DFT results

Calculations on skutterudite rhodium triarsenide with r2SCAN meta-GGA yield a cohesive energy (E$_c$) of 4.01 eV atom⁻¹. With r2SCAN+rVV10, we obtain for Ba$_2$V$_4$Te$_3$O$_{18}$ (#15) a cohesive energy (E$_c$) of 5.37 eV atom⁻¹. Calculations on Pd (Fm-3m) with r2SCAN meta-GGA yield a cohesive energy (E$_c$) of 4.10 eV atom⁻¹. Experimentally, it has a cohesive energy of 3.91 eV per atom (fcc, sublimation energy). Calculations on D024 TiPd$_3$ (#194) with r2SCAN meta-GGA yield a cohesive energy (E$_c$) of 4.90 eV atom⁻¹. With RPA, we obtain for Heusler Cu$_2$NiSn (at the r2SCAN geometry) a cohesive energy (E$_c$) of 3.54 eV atom⁻¹. Calculations on Pb$_5$S$_2$I$_6$ (#12) with r2SCAN+rVV10 yield a cohesive energy (E$_c$) of 3.06 eV atom⁻¹. Calculations on stannite-type copper cadmium tin selenide with r2SCAN meta-GGA yield a cohesive energy (E$_c$) of 3.23 eV atom⁻¹. With r2SCAN meta-GGA, we obtain for YLF (yttrium lithium fluoride) a cohesive energy (E$_c$) of 5.59 eV atom⁻¹. Calculations on fcc elemental silver with r2SCAN+rVV10 yield a cohesive energy (E$_c$) of 3.17 eV atom⁻¹. Experimentally, it has a cohesive energy of 284.9 kJ/mol, or 2.953 eV per atom. With diffusion Monte Carlo, we obtain for α-InCl (P213) (on the r2SCAN+rVV10 structure) a cohesive energy (E$_c$) of 2.85 eV atom⁻¹. In experiments on InCl (P213), the cohesive energy is 2.95 eV per atom. With r2SCAN meta-GGA, we obtain for Ni$_2$Si (dinickel silicide) (#62) a cohesive energy (E$_c$) of 5.17 eV atom⁻¹. Calculations on half-Heusler hafnium nickel tin (#216) with r2SCAN meta-GGA yield a cohesive energy (E$_c$) of 5.45 eV atom⁻¹. Calculations on C15 ZrCr$_2$ (#227) with r2SCAN+rVV10 yield a cohesive energy (E$_c$) of 4.37 eV atom⁻¹. Calculations on cubic yttria with r2SCAN meta-GGA yield a cohesive energy (E$_c$) of 7.21 eV atom⁻¹. Experiment gives Y2O3 (Ia-3) a cohesive energy of 7.21 eV per atom (with the zero-point motion left in, extrapolated to 0 K, from enthalpies of formation and atomisation). Calculations on β-germanium(IV) nitride with r2SCAN+rVV10 yield a cohesive energy (E$_c$) of 4.71 eV atom⁻¹. With diffusion Monte Carlo, we obtain for CaCl2-type calcium bromide (#58) (after r2SCAN+rVV10 structural relaxation) a cohesive energy (E$_c$) of 3.92 eV atom⁻¹. Measurements on it find a cohesive energy of 257.3 kcal/mol (experimental atomization energy per formula unit).